Calculated properties

1. HfNbInC in P-3m1: AM05 ΔH_f -0.64 eV atom⁻¹
2. In3Al3As2Sb4 in P3m1, #156, in the Ga3Al3As2Sb4 lattice: r²SCAN C33 150.9 GPa, C44 21.01 GPa, ν_VRH 0.350, v_L (polycrystal) 4.690 km/s, transverse sound velocity v_t of the polycrystalline aggregate 2.250 km/s, θ_D from the mean sound velocity 250.4 K
3. VFe3 in I4/mmm, #139: GGA-PBEsol (remark: doubtful) D(E) averaged from about 0.2 eV below to about 0.2 eV above E_F 0.912 states/eV per atom, Fermi velocity averaged over the Fermi surface 3.228 10⁵ m/s, spin polarization P close to the Fermi level -40.74 %, highest spin moment of any atom 2.113 Bohr magnetons
4. Ti3Pt in Pm-3m, #221: WC D(E) averaged from about 0.2 eV below to about 0.2 eV above E_F 1.572 states/eV per atom, Fermi velocity averaged over the Fermi surface 2.396 10⁵ m/s
5. C4H12P10S8 in P-1, #2, under 1 GPa pressure: rVV10 lattice parameter along the a axis 5.898 Å, unit-cell edge length b 8.445 Å, lattice parameter c 11.31 Å, density ρ 1.969 g/cm³, ⟨d_NN⟩ 1.625 Å, min. P–1NN distance 1.410 Å
6. Sr5CaO6 in C2/m, -3% biaxial strain in the (010) plane: HSE lattice parameter along the a axis 6.069 Å, unit-cell edge length b 11.06 Å, lattice parameter c 6.066 Å, density ρ 4.967 g/cm³, ⟨d_NN⟩ 2.461 Å, min. O–1NN distance 2.403 Å
7. Sb3Se4 in R-3m, #166: DFT-LDA ΔH_f -0.21 eV atom⁻¹
8. In2Al2P3Sb in Cm, #8: HSE ΔH_f -0.41 eV atom⁻¹
9. TlCu3Se2 in C2/m, #12, biaxially strained by +3% in the (001) plane, cell otherwise fixed: HSE theoretical electronic band gap 1.15 eV
10. PdS2 in Pnnm, #58, (100) in-plane biaxial strain of +3.6%: HSE D(E) averaged from about 0.2 eV below to about 0.2 eV above E_F 0.403 states/eV per atom
11. Li4Sc2Al2Se3S5 in P1: r²SCAN theoretical minimum direct energy gap 3.240 eV
12. tetragonal ZrOS: PET-OMat-S (machine-learned potential) C44 82.21 GPa, ν_VRH 0.288, v_L (polycrystal) 6.957 km/s, transverse sound velocity v_t of the polycrystalline aggregate 3.794 km/s, θ_D from the mean sound velocity 523.4 K
13. MgAgAlTe3 in Cm: PBEsol+D3 theoretical minimum direct energy gap 0.772 eV
14. Sn2BO3Br in P321, #150: vdW-DF3-opt2 theoretical electronic band gap 2.54 eV
15. In4Al2P3Sb2As in R3, #146: PBEsol0 theoretical minimum direct energy gap 1.135 eV
16. WCrO6 in P4/nmm, #129: PET-OMAD-S (machine-learned potential) bulk modulus B 56 GPa
17. Zn2ScPN4 in I-4, #82, in the Zn2GaPN4 lattice: MACE-MPA-0 (machine-learned potential) bulk modulus B 189 GPa
18. Na2NiPbO4 in P2/m, #10: HISS magnetic moment 0.25 Bohr magnetons per atom
19. CrBi3Se6S2 in C2/m, #12, in the CrSb3Se6S2 lattice: r²SCAN+rVV10 ⟨d_NN⟩ 2.593 Å, mean Bi-site bond distance (CN = 6) 2.780 Å
20. KLiCrO4 in I-4, #82, (001) in-plane biaxial strain of +1%: r²SCAN+rVV10 m_e* 4.09 m_0
21. K2ZrTiO6 in Cm, #8, under uniaxial strain of +1.6% in the [100] direction, other dimensions fixed: GGA-PBEsol theoretical electronic band gap 2.20 eV
22. Ba2MnZn2As2O2 in I4/mmm, #139, NM calculation: GGA-PBEsol lattice parameter along the a axis 3.873 Å, lattice parameter c 21.90 Å, density ρ 6.492 g/cm³, ⟨d_NN⟩ 2.368 Å [experimental value: Ba2MnZn2As2O2 (Sr2Mn2As2O2 type, I4/mmm): a = 4.243, c = 19.509 Å (neutron diffraction)]
23. Au5SnAs2 in Immm: GGA-PBEsol cell volume per atom 19.4 Å³/atom
24. BaIn2O4 in R-3m, #166, +3.6% shear, axes [1-100] and [11-20]: r²SCAN+rVV10 theoretical minimum direct energy gap 1.700 eV [experimental value: unstrained BaIn2O4 (monoclinic, P21/c): band gap = 2.8 eV (powder, diffuse reflectance)]
25. elpasolite Cs2NaScCl6: r²SCAN cell volume per atom 29.0 Å³/atom
26. R-Nb2O5, (010) in-plane biaxial strain of +1%: HSE lattice parameter along the a axis 12.96 Å, unit-cell edge length b 3.785 Å, lattice parameter c 4.006 Å, density ρ 4.492 g/cm³, ⟨d_NN⟩ 1.842 Å, min. O–1NN distance 1.757 Å [experimental value: unstrained Nb2O5 (monoclinic): density = 4.6 g/cm³]
27. RuBi2 in C2/m: DFT-LDA cell volume per atom 24.2 Å³/atom
28. K2CeAg2S4 in C2/m, #12, -1.5% uniaxial deformation along [001]: r²SCAN cell volume per atom 24.3 Å³/atom
29. WIr7 in Fm-3m, #225: PET-OMat-S (machine-learned potential) (remark: without LO-TO splitting) ω_max(Γ) 192 cm^-1
30. In4Al3P5As2 in R3m, #160, under 6 GPa pressure: HSE lattice parameter along the a axis 3.983 Å, lattice parameter c 68.50 Å, density ρ 4.471 g/cm³, ⟨d_NN⟩ 2.399 Å, min. P–1NN distance 2.309 Å, distance from phosphorus to the furthest atom in its first coordination sphere 2.503 Å
31. Cd2SnHg3Te6 in Cm, #8: r²SCAN cell volume per atom 28.9 Å³/atom
32. Nb2Ru3Sn2 in R3m, #160: DFT-LDA (remark: doubtful: the gap is so narrow that the bands may be crossed or inverted) theoretical electronic band gap 0.05 eV